When a (11-20) slab of AlIn2Sb3 [No. 156] (6.8 Å thin film) is calculated with HSE06@PBE, the calculated smallest direct gap is 1.076 eV.

When a (010) slab of O5Ta2 [No. 65] (19.4 Å thin film) is calculated with AM05, the calculated smallest direct gap is 1.990 eV. Measurements on bulk O5Ta2 (Amm2) find a band gap of 4.0 eV (powder, diffuse reflectance).